Calculations on monoclinic VNbAs2Cl2 (P2/m) (+3% biaxial strain in the (010) plane, other dimensions held) with DFT (r2SCAN) (remark: doubtful: the average over energy may be far from the value at the Fermi level itself, and can even change the other way) yield a density of states within about 0.4 eV of the Fermi level of 0.342 states/eV per atom.

Calculations on trigonal PbZrN2 (lead zirconium nitride) (P3m1) (at 4.5 GPa) with r²SCAN+rVV10 yield a volume of 18 Å³ per atom.

With PBE+D3(BJ), we obtain for monoclinic ordered Mo0.25W0.75S1.5Se0.5 (Cm) (+1.6% uniaxial strain along [001]) a hole mass (harmonic mean over directions) of 0.685 m_e, an energy relative to the unstrained cell of 2.987 meV/atom and a uniaxial stress, positive in tension of 3.409 GPa.

With DFT (r2SCAN), we obtain for orthorhombic TlNiO3 (thallium nickel oxide) (Pnma) a largest spin moment on one atom of 1.030 μB.

Calculations on orthorhombic Hg3S2Se (Imm2) (on the lattice of Cd3S2Se) with Stillinger-Weber (force field) yield a bulk modulus of 65 GPa.

With DFT (PBEsol), we obtain for BaVS3 (P63/mmc) a lattice constant a of 6.584 Å, a lattice constant c of 5.571 Å, a density of 4.516 g/cm³ and a mean distance to the nearest neighbour of 2.539 Å. Measurements on it find a = 6.728, c = 5.626 Å (diffraction) and a density of 4.28 g/cm³ (hexagonal, X-ray diffraction).

Calculations on GaAlAsSb (P3m1) with DFT (LDA) yield a volume of 25 Å³ per atom.

With DFT (PBEsol), we obtain for monoclinic AgInSn intermetallic (Cm) a volume of 24 Å³ per atom.

Calculations on monoclinic ordered Hf0.25Ti0.75Si0.75Ge0.25 (Pm) (+3.6% biaxial strain in the (010) plane, other dimensions held) with DFT (PBE) yield a mean distance to the nearest neighbour of 2.587 Å, a shortest distance from Ti to its first shell of neighbours of 2.604 Å and a longest distance from Ti to its first shell of neighbours of 2.967 Å.

Calculations on tetragonal TlNaI2 (thallium sodium iodide) (P4/mmm) with DFT (PBEsol) yield a density of 5.954 g/cm³, a mean distance to the nearest neighbour of 3.497 Å, a lattice constant a of 4.053 Å, a lattice constant c of 8.171 Å and a mean distance from the Na site to its 8 nearest neighbours of 3.473 Å.

With DFT (PBEsol), we obtain for tetragonal Pd2NiGe2Si (P-4m2) (-2.4% biaxial strain in the (001) plane) a lattice constant a of 3.266 Å, a lattice constant c of 7.958 Å, a density of 8.703 g/cm³, a mean distance to the nearest neighbour of 2.458 Å, a shortest distance from Ge to its first shell of neighbours of 2.532 Å and a longest distance from Ge to its first shell of neighbours of 2.910 Å.

With WC, we obtain for CuPt-ordered InGaAs2 (R3m) a volume of 26 Å³ per atom.